crystal & symmetry & case & functional & result & experimental value \\
\hline
Ag5PdSn2 & Pmm2 & - & MACE-MPA-0 (machine-learned potential) & G$_{Hill}$ 19.59 GPa; Hill Young's modulus E$_H$ 53.87 GPa; Hill-averaged Poisson ratio 0.375; polycrystalline longitudinal sound velocity 3.177 km s⁻¹; aggregate shear-wave velocity V$_S$ 1.421 km s⁻¹; θ$_D$ from elastic constants 179.2 K & - \\
AlSb & - & using the GaSb cell parameters & PBE+D3(BJ) & G$_{Hill}$ 29.53 GPa; Hill Young's modulus E$_H$ 75.45 GPa; elastic tensor component C$_{11}$ 83.34 GPa; elastic tensor component C$_{12}$ 43.12 GPa; elastic tensor component C$_{44}$ 38.20 GPa & unstrained AlSb (F-43m): C12 44.27 GPa (single crystal, 300 K); unstrained AlSb (ZnS type, F-43m): C11 89.4 GPa (single crystal, adiabatic), C44 41.3 GPa (single crystal, adiabatic); unstrained AlSb (zincblende, F-43m): shear modulus 31.1 GPa (isotropic polycrystal average), Young's modulus 79.4 GPa (isotropic polycrystal average) \\
HfZr$_3$C$_2$N$_2$ & #25 & - & PET-OMat-S (machine-learned potential) & G$_{Hill}$ 155.6 GPa; Hill Young's modulus E$_H$ 381.4 GPa; Hill-averaged Poisson ratio 0.225; polycrystalline longitudinal sound velocity 7.240 km s⁻¹; aggregate shear-wave velocity V$_S$ 4.311 km s⁻¹; θ$_D$ from elastic constants 612.3 K & - \\
Ta$_3$NiSi$_4$ & #6 & - & PET-OMat-S (machine-learned potential) & G$_{Hill}$ 65.57 GPa; Hill Young's modulus E$_H$ 175.0 GPa & - \\
MnVO$_4$ & #65 & - & SevenNet-0 (machine-learned potential) & G$_{Hill}$ 57.49 GPa; Hill Young's modulus E$_H$ 153.0 GPa & - \\
GaSb & - & - & PET-OMat-S (machine-learned potential) & G$_{Hill}$ 30.08 GPa; Hill Young's modulus E$_H$ 73.99 GPa; elastic tensor component C$_{11}$ 74.12 GPa; elastic tensor component C$_{12}$ 31.40 GPa; elastic tensor component C$_{44}$ 37.85 GPa; Hill-averaged Poisson ratio 0.230 & shear modulus 35.4 GPa (zincblende, isotropic polycrystal average), Young's modulus 85 GPa (polycrystal, 298 K), C11 90.89 GPa (zinc blende), C12 40.3 GPa (at 298 K, from ultrasonic wave velocities), C44 43.16 GPa (298 K, ultrasonic wave velocities), Poisson's ratio 0.248 (isotropic average of measured elastic constants) \\
Al2AsSb & Pmm2 & - & SevenNet-0+D3(BJ) (machine-learned potential) & G$_{Hill}$ 21.63 GPa; Hill Young's modulus E$_H$ 58.13 GPa; Hill-averaged Poisson ratio 0.344; empirical-model Hv 3.266 GPa; polycrystalline longitudinal sound velocity 4.728 km s⁻¹; aggregate shear-wave velocity V$_S$ 2.308 km s⁻¹ & - \\
HfZrNb$_2$O$_8$ & #8 & - & MACE-MPA-0 (machine-learned potential) & G$_{Hill}$ 34.31 GPa; Hill Young's modulus E$_H$ 95.08 GPa; Hill-averaged Poisson ratio 0.386; polycrystalline longitudinal sound velocity 5.633 km s⁻¹; aggregate shear-wave velocity V$_S$ 2.429 km s⁻¹; θ$_D$ from elastic constants 339.9 K & - \\
WNbAl6 & P4/mmm & - & PET-OMat-S (machine-learned potential) & G$_{Hill}$ 77.94 GPa; Hill Young's modulus E$_H$ 195.0 GPa; elastic tensor component C$_{11}$ 184.0 GPa; elastic tensor component C$_{12}$ 122.2 GPa; elastic tensor component C$_{13}$ 71.61 GPa; elastic tensor component C$_{33}$ 280.9 GPa & - \\
Zn$_6$S$_2$Se$_3$Te & #156 & - & Stillinger-Weber (force field) & G$_{Hill}$ 33.78 GPa; Hill Young's modulus E$_H$ 89.33 GPa; elastic tensor component C$_{11}$ 144.5 GPa; elastic tensor component C$_{12}$ 69.81 GPa; elastic tensor component C$_{13}$ 53.25 GPa; elastic tensor component C$_{33}$ 119.3 GPa & - \\
CuTlSn$_2$P$_4$ & #82 & - & PET-MAD-S 1.6 (machine-learned potential) & G$_{Hill}$ 32.97 GPa; Hill Young's modulus E$_H$ 85.17 GPa; elastic tensor component C$_{11}$ 94.47 GPa; elastic tensor component C$_{12}$ 54.51 GPa; elastic tensor component C$_{13}$ 55.19 GPa; elastic tensor component C$_{33}$ 94.77 GPa & - \\
L12 PdNi3 & Pm-3m & - & MACE-MPA-0 (machine-learned potential) & G$_{Hill}$ 88.56 GPa; Hill Young's modulus E$_H$ 230.5 GPa; elastic tensor component C$_{11}$ 266.4 GPa; elastic tensor component C$_{12}$ 157.0 GPa; elastic tensor component C$_{44}$ 122.3 GPa; Hill-averaged Poisson ratio 0.301 & - \\
In$_2$PAs & #166 & - & GFN1-xTB (tight binding) & G$_{Hill}$ 39.47 GPa; Hill Young's modulus E$_H$ 104.1 GPa; elastic tensor component C$_{11}$ 153.8 GPa; elastic tensor component C$_{12}$ 49.57 GPa; elastic tensor component C$_{13}$ 85.71 GPa; elastic tensor component C$_{33}$ 110.6 GPa & - \\
Ga2PSb & P-4m2 & - & DFT (PBEsol) & G$_{Hill}$ 38.86 GPa; Hill Young's modulus E$_H$ 97.09 GPa; elastic tensor component C$_{11}$ 123.8 GPa; elastic tensor component C$_{12}$ 24.31 GPa; elastic tensor component C$_{13}$ 45.38 GPa; elastic tensor component C$_{33}$ 102.9 GPa & - \\
RuNiSi & #216 & - & r2SCAN meta-GGA & G$_{Hill}$ 6.16 GPa; Hill Young's modulus E$_H$ 18.29 GPa; elastic tensor component C$_{11}$ 223.3 GPa; elastic tensor component C$_{12}$ 199.7 GPa; elastic tensor component C$_{44}$ 3.85 GPa; Hill-averaged Poisson ratio 0.485 & - \\
BaCaHf2O6 & Pmm2 & - & DFT (PBE) & G$_{Hill}$ 75.17 GPa; Hill Young's modulus E$_H$ 192.2 GPa; Hill-averaged Poisson ratio 0.278; polycrystalline longitudinal sound velocity 5.801 km s⁻¹; aggregate shear-wave velocity V$_S$ 3.216 km s⁻¹ & - \\